Simulation summary

crystal & space group & method & bulk modulus at room temperature (Reuss average, r2SCAN+U) [GPa] & experimental value \\
\hline
MnAl2O4 spinel & Fd-3m & r2SCAN+U, Reuss's bound at 300 K & 193.4 & bulk modulus = 200 GPa (single crystal, Brillouin scattering) \\
scheelite-type barium molybdate & - & r2SCAN+U, Reuss's bound at 300 K & 59.5 & bulk modulus = 56 GPa (scheelite, high-pressure synchrotron powder X-ray diffraction) \\
YMoO3 & Pnma & r2SCAN+U, Reuss's bound at 300 K & 174.6 & - \\
ScCrTeO6 & P-31c & r2SCAN+U, Reuss's bound at 300 K & 167.1 & - \\
Fe2GeO4 & Fd-3m & r2SCAN+U, Reuss's bound at 300 K & 179.7 & bulk modulus = 196 GPa \\